## Zr2ZnAl [I4/mmm], (100) surface, 10.7 Å film
PBEsol+SOC results
density of states within about 0.2 eV of the Fermi level: 1.004 states/eV per atom

## hexagonal BiCuBa [P6$_3$/mmc], Ge on the Bi site (GeBi), 1 in 8
r2SCAN meta-GGA results
substitution energy: 0.71 eV

## orthorhombic GaIn$_2$As$_3$(1 0 0) [Cmc2$_1$], 8.2 Å film
HSE06 hybrid DFT results
ionization energy: 5.46 eV

## RuPtO4 [P21/c], neutral N interstitial, 24-atom cell, from the pure elements
HSE06 hybrid DFT results
remark: doubtful: it includes the strain energy of another functional's geometry
defect formation energy: 3.83 eV

## cubic SnPdRhHf [F$\bar{4}$3m]
optB86b-vdW results
density of states within about 0.4 eV of the Fermi level: 0.586 states/eV per atom

## monoclinic WSTe [Pm], sheet, 1 layer
r2SCAN+D3(BJ) results
ionization energy: 5.11 eV

## Co5Ni2Al7 [P-1], neutral Al-on-Co antisite (site 1 of 3), 28-atom cell, from the pure elements
r2SCAN meta-GGA results
defect formation energy: 1.37 eV

## trigonal GaB$_2$P$_2$Sb(11$\bar{2}$0) [P3m1], 7.2 Å film
HSE06 hybrid DFT results
theoretical smallest direct gap: 1.284 eV

## AuKCl₂ [No. 194]
HSE06 hybrid DFT results
theoretical smallest direct gap: 4.903 eV

## trigonal Cr$_5$Ba$_5$O$_{14}$ [P$\bar{3}$m1]
DFT (PBEsol) results
remark: not the ground state
energy of formation: -2.45 eV/atom

## RbSbS2 [P-1]
HSE06 hybrid DFT results
lattice constant a: 6.661 Å
lattice constant b: 6.669 Å
lattice constant c: 12.08 Å
observed: a = 6.473, b = 6.473 Å (experimental cell quoted from the ICSD, on the paper's own axes)

## α-YSF [P4/nmm], (100) surface, 14.9 Å film
SG4 results
ionization energy: 5.43 eV

## orthorhombic ordered Ba$_3$Hf$_{0.5}$Zr$_{1.5}$O$_7$ [Amm2]
DFT (PBEsol) results
mean electron mass: 0.52 m_e

## monoclinic FeIn$_7$Se$_8$ [Cm], far pair
HSE06+D3(BJ) results
theoretical widest gap near the Fermi level: 0.208 eV
theoretical gap between filled and empty levels: 0.208 eV
net spin moment of the cell: 8 μB
largest spin moment on one atom: 3.717 μB

## YLu3Si4 [Cm]
optPBE-vdW results
density of states within about 0.4 eV of the Fermi level: 0.491 states/eV per atom
energy of mixing from YSi and LuSi in the Cmcm structure: 5.039 meV/atom

## tetragonal Hg$_2$ZnSnS$_4$ [P$\bar{4}$2m]
r2SCAN meta-GGA results
hole mass (harmonic mean over directions): 0.654 m_e

## HgZnSe2 [Pna21]
Stillinger-Weber (force field) results
lowest optical phonon at the zone centre (negative if imaginary): 53.53 cm⁻¹

## trigonal Ni$_3$Pd$_4$Co(11$\bar{2}$0) [P3m1], 5.3 Å film
HSE06 hybrid DFT results
density of states within about 0.2 eV of the Fermi level: 0.276 states/eV per atom
spin polarisation near the Fermi level: -33.05 %
largest spin moment on one atom: 2.334 μB

## orthorhombic Ba$_2$SiO$_4$, Rb on the Ba site (RbBa) (7-fold site), 1 in 8
SCAN results
net spin moment of the cell: 0.999 μB
largest spin moment on one atom: 0.216 μB

## trigonal Sn$_2$TaS$_3$Se$_3$ [P3m1], As on the Se site (AsSe) (site 1 of 3), 1 in 12
HSEsol results
density of states within about 0.4 eV of the Fermi level: 0.235 states/eV per atom

## trigonal Hf$_6$N$_2$O [P$\bar{3}$1m], Se on the N site (SeN), 1 in 6
HSE06 hybrid DFT results
density of states within about 0.4 eV of the Fermi level: 0.439 states/eV per atom

## tetragonal Pt$_2$NiCoFe$_{12}$ [I4/mmm]
EAM (force field) results
bulk modulus: 201 GPa

## monoclinic In$_5$AlP$_2$As$_3$Sb [Pm]
DFT (PBEsol) results
volume: 27.2 Å³/atom

## tetragonal Al$_4$AgNi$_2$Co [P4/mmm], neutral vacant Ag site (VAg), 32-atom cell
DFT (PBEsol) results
density of states within about 0.4 eV of the Fermi level: 0.491 states/eV per atom
spin polarisation near the Fermi level: -5.25 %
largest spin moment on one atom: 0.385 μB

## Hg2ZnTe3 [I-4m2], (100) surface, 11.2 Å film
PBEsol+D3 results
remark: doubtful: it includes the strain energy of another functional's geometry
surface energy: 0.36 J/m2

## Rh6Al2B [Fm-3m], Cd substituting for Al, 1 in 8
r2SCAN meta-GGA results
lattice constant a: 7.831 Å
mean distance from the doped site to its 12 nearest neighbours: 2.840 Å
change in volume per atom: 0.987 %

## triclinic KGeTe$_3$(0 0 1) [P$\bar{1}$], 19.6 Å film
HSEsol+SOC results
remark: doubtful: it includes the strain energy of another functional's geometry
surface energy: 0.30 J/m2

## RhNiSi2 [P4mm]
PET-OMat-S (machine-learned potential) results
energy of formation: -0.57 eV/atom

## CaRhBi [Pnma], (001) surface, 15.9 Å film
DFT (PBEsol) results
remark: doubtful: this method may have relaxed the cell to another structure than the given one
work function: 3.07 eV

## YBa$_2$S$_3$, (10-10) film, about 14 Å thick (on the ordered crystal's own axes), with Ca for the outermost Ba
HSE06 hybrid DFT results
work function: 3.37 eV

## monoclinic In$_5$ZnTe$_8$ [C2], neutral vacant In site (VIn) (site 2 of 4), 28-atom cell, from the pure elements
DFT (PBEsol) results
defect formation energy: 0.54 eV

## hexagonal β-CuCNS, Ta on the Cu site (TaCu), 1 in 8
PBE0 results
net spin moment of the cell: 2 μB